At the SCAN+rVV10 level, TaAlPb$_2$O$_6$ [#225] (on the lattice of Ba2AlTaO6) shows a calculated direct band gap of 3.050 eV. According to PBEsol, SnCa$_3$ [#221] has a V/N of 30.2 Å³/atom. According to DD-RSH-CAM, AgAlS2 [R3m] has a calculated E$_{gap}$ of 2.86 eV. As measured, AgAlS2 (I-42d) has a band gap of 3.19 eV (single crystal, 300 K, thermoreflectance). At the LAK level, In$_3$CuP$_2$Se$_2$ [#115] shows a harmonic average of the effective mass of holes over crystal directions of 0.316 m_0. At the r2SCAN+D3(BJ) level, BiScSb2S6 [R3m] shows a V/N of 24.0 Å³/atom. According to HSE06+BSE, aluminum arsenide (-1.5% uniaxial strain along [110]) has a n$_{BSE}$(589 nm) of 3.416. Experimentally, unstrained AlAs (zincblende, F-43m) has a refractive index of 3.1 (300 K). According to HSE06, NbTiGe [#59] has a calculated E$_{gap}$ of 0.00 eV. At the HSE06 level, silver gallium telluride [#1] (remark: doubtful: it relaxed to a cell whose proportions differ from the given one's by over 8%) shows a calculated E$_{gap}$ of 1.18 eV. In the lab, AgGaTe2 (I-42d) shows a band gap of 1.32 eV. At the PBEsol level, RhLaF$_6$ [#148] shows a calculated density of 4.230 g/cm³, a nearest-neighbor distance averaged over all atoms of 2.011 Å, an a-axis length of 5.710 Å, a cell length c of 14.84 Å and a mean bond length between the La site and its 6 nearest neighbours of 2.314 Å. According to BLYP, HfSnO$_3$ [#160] has an effective mass of electrons of 0.41 m_0. At the PBEsol level, LuBa$_2$SbO$_6$ [#166] (on the lattice of Ba2LuBiO6) shows an ε$_s$ of 33.7. According to r2SCAN+D3(BJ)-ATM, Bi$_3$AsO$_4$F$_4$ [#1] has an effective mass of electrons of 0.68 m_0. According to PBEsol, CaSrNI [#186] has a bulk modulus K of 51 GPa. At the MACE-MPA-0 (machine-learned potential) level, ZrNi6Al [P4/mmm] (-1.5% biaxial strain in the (110) plane) shows a strain-induced change in total energy of 5.469 meV/atom and a mean in-plane stress σ$_∥$ (positive = tensile) of -4.776 GPa. According to r2SCAN+rVV10, AgMnSc$_2$C [#123] has a mean density of states in a window of roughly ±0.4 eV centred on E$_F$ of 0.473 states/eV per atom and a highest spin moment of any atom of 3.076 μ_B. According to r²SCAN, Al$_2$GaN$_3$ [#129] has a V/N of 8.6 Å³/atom. At the PBEsol level, IrNiLa$_2$ [#8] shows a V/N of 26.7 Å³/atom. According to HSE06+D3(BJ), PtSnTiSe$_6$ [#156] (+3.6% biaxial strain in the (0001) plane) has a calculated E$_{gap}$ of 0.00 eV. According to HSE06, Sc2AuGa3 [P3m1] has a V/N of 18.4 Å³/atom. At the r2SCAN+SOC level, ordered Ba$_{0.25}$Sr$_{0.75}$NiSi [#107] shows a V/N of 24.5 Å³/atom. At the SevenNet-0 (machine-learned potential) level, Hg$_4$ZnBeTeSe$_5$ [#8] shows a ΔE$_f$ of -0.35 eV atom⁻¹. At the r2SCAN+D3(BJ)+SOC level, TiReS3Se [P3m1] shows a mean density of states in a window of roughly ±0.2 eV centred on E$_F$ of 0.523 states/eV per atom, a highest spin moment of any atom of 0.512 μ_B and a maximum absolute site-resolved orbital moment m$_{orb}$ of 0.154 μ_B. According to PBEsol, CuAg$_2$Mg [#139] (+2.4% biaxial strain in the (110) plane) has a V/N of 16.1 Å³/atom. At the r²SCAN level, Zr4AgAl3 [Pmmm] shows an intrinsic resistivity at 300 K of 45.9 uOhm cm.